[HSE06@PBE] cubic hafnium oxysulfide (HfOS) in P213, no. 198, (001) surface plane, 5.6 Å thick layer: computed bandgap energy = 3.76 eV
[HSE06@PBE] WMoS2Se2 in Cm, sheet, 2 layers: computed bandgap energy = 1.63 eV; vs measured: WMoS2Se2 (alloy, P63/mmc): optical gap = 1.74 eV (nanostructure, UV-Vis absorbance)
[HSE06 hybrid DFT] Si2GeSn in R3m: computed bandgap energy = 0.51 eV
[r2SCAN meta-GGA] monoclinic Ga5 In1 N6 in Cm, no. 8: computed bandgap energy = 1.62 eV
[DFT (PBEsol)] zinc sulphide (ZnS), (10-10)-oriented film, about 13 Å thick, with tellurium in place of the outermost sulfur: computed bandgap energy = 0.73 eV
[HSE06@PBE] α-lithium aluminum oxide: computed bandgap energy = 7.95 eV
[TPSS] Y4Hf3SnO14 in R-3m: computed bandgap energy = 3.61 eV
[DFT (PBE)] YPbPSe in P4/mmm, (110) surface, 11.8 Å film: computed bandgap energy = 0.17 eV